First-principles data

crystal & space group & case & expt. & theory & remark & result \\
\hline
Hf$_4$Ti$_2$Si$_3$Ge & Amm2, #38 & - & - & DFT-LDA & - & electronic density of states near the Fermi level (within about 0.4 eV) 0.799 states/eV per atom \\
CoI$_2$O$_6$ & P2$_1$, #4 & N incorporated on the O sublattice (site 1 of 6), 1/24 substitution & - & HSE & - & substitutional energy 4.5 eV \\
MoSSe & Pmmn, #59 & 2D form, 1 layer thick & MoSSe (P3m1): optical gap 1.78 eV (film, 1 layer, 0 K, photoluminescence of the neutral exciton) & HSE06+D3 & - & calculated bandgap 2.1 eV \\
MgV$_2$O$_4$ & I4$_1$/amd, #141 & Sb incorporated on the vanadium sublattice, 1/8 substitution & - & HSE & - & electronic density of states near the Fermi level (within about 0.4 eV) 0.032 states/eV per atom; spin polarization near E$_F$ -28.31 %; total spin moment per cell 4 μ_B; largest atomic spin magnetic moment 1.937 μ_B \\
MoCoNi$_2$ & I4/mmm, #139 & (100)-oriented surface, d$_{slab}$ = 7.0 Å & - & r²SCAN & - & electronic density of states near the Fermi level (within about 0.2 eV) 1.160 states/eV per atom \\
Cr$_5$Al & Cmmm, #65 & (010)-oriented surface, d$_{slab}$ = 12.1 Å & - & SevenNet-l3i5 (machine-learned potential) & - & surface energy σ 3.8 J/m² \\
YBiO$_2$I$_2$ & P4mm, #99 & - & - & DD-r2SCANH & - & calculated largest energy gap near the Fermi level 3.182 eV; calculated occupied-unoccupied gap 3.182 eV \\
SbTe & P$\bar{3}$m1, #164 & Pd incorporated on the Sb sublattice (site 2 of 3), 1/24 substitution & - & vdW-DF-cx & doubtful: the moment doesn't fit the electron count, so bands are partly filled on this k-mesh & total spin moment per cell 0.799 μ_B; largest atomic spin magnetic moment 0.220 μ_B \\
VReMoO$_8$ & P3m1, #156 & - & - & r²SCAN & - & calculated bandgap 0.0 eV \\
ordered Zr$_{0.75}$Ti$_{0.25}$As & P3m1, #156 & neutral vacancy on the Zr sublattice (site 2 of 3), 32-atom simulation cell & - & HSE & - & electronic density of states near the Fermi level (within about 0.4 eV) 0.354 states/eV per atom \\
CsAlTe$_2$ & I4/mcm, #140 & (101)-oriented surface, d$_{slab}$ = 13.9 Å & - & vdW-DF3-opt2 & - & EA 2.5 eV \\
Mg$_5$VO$_6$ & C2/m, #12 & neutral F at an interstitial site, 36 atoms per supercell, pure elements as reference & - & HSE & doubtful: it includes the strain energy of another functional's geometry & ΔE$_f$ 0.7 eV \\